We ran PBE+D3 on orthorhombic AlBP2 (space group Pmn21) and found that its V/N is 15.6 Å³/atom.
We ran vdW-DF-C09 on orthorhombic Cu3CoNi2P3 (space group Amm2) (ε_biax = -0.5% in the (010) plane) and found that its V/N is 11.6 Å³/atom.
We ran PET-OMAD-S (machine-learned potential) on Cd3BeS3Se (space group R3m) and found that its V/N is 22.4 Å³/atom.
When rhombohedral B2NP (space group R3m) (ε_biax = +3% in the (0001) plane) is calculated with LDA, the V/N is 9.0 Å³/atom.
We ran GGA-PBEsol on tetragonal ZrTiN2 (space group P4/mmm) (ε_biax = +0.75% in the (100) plane) and found that its V/N is 10.8 Å³/atom.
We ran Stillinger-Weber (force field) on CdZnSe2 (space group P3m1) (-3% uniaxial strain along [1-100]) and found that its V/N is 24.7 Å³/atom.
When BaNbO3 (Pm-3m) is measured, the volume is 13.18 Å³/atom (diffraction). We ran GGA-PBEsol on hexagonal BaNbO3 (space group P63/mmc) and found that its V/N is 14.3 Å³/atom.
We ran LDA on monoclinic Pb2GeSi5 (space group Cm) and found that its V/N is 23.4 Å³/atom.
We ran PET-OMat-S (machine-learned potential) on tetragonal CaHfAg2Sn4 (space group P4/mmm) (uniaxial strain ε = -1% along [110]) and found that its V/N is 23.1 Å³/atom.
We ran GGA-PBE on monoclinic WMoN2 (space group C2/m) and found that its V/N is 10.1 Å³/atom.
When monoclinic HfZrO4 (space group C2/m) is calculated with r²SCAN, the V/N is 14.1 Å³/atom.
We ran PET-OMat-S (machine-learned potential) on monoclinic SnGeSi (space group Cm) (ε_biax = +1.6% in the (100) plane) and found that its V/N is 27.0 Å³/atom.